Computed values

RuPBr in P-6m2, no. 187 (1.5 GPa) was studied in rVV10, where its lattice parameter along the a axis equals 3.436 Å, its c equals 12.03 Å, its mass density equals 5.720 g/cm³, its average distance from each atom to its closest neighbor equals 2.564 Å, its smallest first-neighbour distance of bromine equals 2.725 Å and its maximum first-shell Br–neighbour separation r_max equals 2.725 Å.
Within r2SCAN meta-GGA, Sn2YKO6 in Amm2, no. 38 (5 GPa) is found to have a lattice parameter along the a axis of 8.027 Å, a lattice constant b of 5.618 Å, a c of 5.693 Å, a mass density of 5.969 g/cm³, an average distance from each atom to its closest neighbor of 2.117 Å and a smallest first-neighbour distance of yttrium of 2.341 Å.
Within DFT (PBEsol), Th2Co17 in R-3m (+3% uniaxial strain along [11-20]) is found to have a lattice parameter along the a axis of 8.240 Å, a c of 11.89 Å, a mass density of 10.24 g/cm³, an average distance from each atom to its closest neighbor of 2.404 Å, a smallest first-neighbour distance of cobalt of 2.323 Å and a maximum first-shell Co–neighbour separation r_max of 2.930 Å.
Experiment gives unstrained CoAl (B2, Pm-3m) a density of 6.14 g/cm³ (from lattice parameters). CoAl in Cm (-1% biaxial strain in the (010) plane) was studied in DFT (PBEsol), where its lattice parameter along the a axis equals 8.780 Å, its lattice constant b equals 2.731 Å, its c equals 6.137 Å, its mass density equals 6.115 g/cm³, its average distance from each atom to its closest neighbor equals 2.414 Å and its smallest first-neighbour distance of cobalt equals 2.392 Å.
As measured, ScF3 (Pm-3m) has a = 4.01 Å (cubic, A-site-vacant perovskite) and a density of 2.5 g/cm³. scandium fluoride (ScF3) in Pm-3m, no. 221 was studied in DFT (PBE), where its lattice parameter along the a axis equals 4.059 Å, its mass density equals 2.532 g/cm³ and its average distance from each atom to its closest neighbor equals 2.029 Å.
When unstrained B (phase not stated) is measured, the density is 2.34 g/cm³ (298 K). When unstrained B (α-rhombohedral, R-3m) is measured, a = 4.908, c = 12.567 Å. α-B in R-3m (-3% uniaxial strain along [1-100]) was studied in DFT (PBEsol), where its lattice parameter along the a axis equals 4.781 Å, its c equals 12.53 Å, its mass density equals 2.555 g/cm³, its average distance from each atom to its closest neighbor equals 1.711 Å, its smallest first-neighbour distance of boron equals 1.663 Å and its maximum first-shell B–neighbour separation r_max equals 2.042 Å.
In the lab, LuLiCs2Cl6 (elpasolite, Fm-3m) at ambient pressure shows a = 10.409 Å. Within DFT (PBE), elpasolite LuLiCs2Cl6 (1.5 GPa) is found to have a lattice parameter along the a axis of 10.33 Å, a mass density of 3.983 g/cm³, an average distance from each atom to its closest neighbor of 2.795 Å and a mean distance between the lutetium site and the 6 closest atoms of 2.582 Å.
ZrHf3N4 in I4/mmm, no. 139 (+2.4% equibiaxial strain in (110)) was studied in DFT (PBE), where its lattice parameter along the a axis equals 4.576 Å, its c equals 9.325 Å, its mass density equals 11.62 g/cm³, its average distance from each atom to its closest neighbor equals 2.288 Å, its smallest first-neighbour distance of nitrogen equals 2.288 Å and its maximum first-shell N–neighbour separation r_max equals 2.369 Å.
Within PBE+D3(BJ), chair graphane (CH) is found to have a lattice parameter along the a axis of 2.531 Å, a c of 4.560 Å, a mass density of 1.708 g/cm³, an average distance from each atom to its closest neighbor of 1.109 Å, a smallest first-neighbour distance of carbon of 1.109 Å and a maximum first-shell C–neighbour separation r_max of 1.109 Å.
Experiment gives unstrained ZnSiAs2 (I-42d) a = 5.61, c = 10.88 Å and a density of 4.69 g/cm³ (298 K, pycnometry). Within DFT (PBEsol), chalcopyrite zinc silicon arsenide (-1% equibiaxial strain in (001)) is found to have a lattice parameter along the a axis of 5.538 Å, a c of 11.04 Å, a mass density of 4.774 g/cm³, an average distance from each atom to its closest neighbor of 2.380 Å, a smallest first-neighbour distance of zinc of 2.427 Å and a maximum first-shell Zn–neighbour separation r_max of 2.427 Å.
CoFe2Mn in C2/m, no. 12 (-3.6% strain applied along the [100] axis) was studied in DFT (PBE), where its lattice parameter along the a axis equals 8.218 Å, its lattice constant b equals 4.019 Å, its c equals 5.760 Å, its mass density equals 8.345 g/cm³, its average distance from each atom to its closest neighbor equals 2.389 Å and its smallest first-neighbour distance of manganese equals 2.386 Å.
As measured, CdS (F-43m) has a = 5.825 Å (cubic, 300 K) and a density of 4.87 g/cm³ (β, zincblende). Within DFT (PBEsol), cubic cadmium sulphide in F-43m, no. 216 is found to have a lattice parameter along the a axis of 5.833 Å, a mass density of 4.836 g/cm³, an average distance from each atom to its closest neighbor of 2.526 Å, a smallest first-neighbour distance of cadmium of 2.526 Å and a maximum first-shell Cd–neighbour separation r_max of 2.526 Å.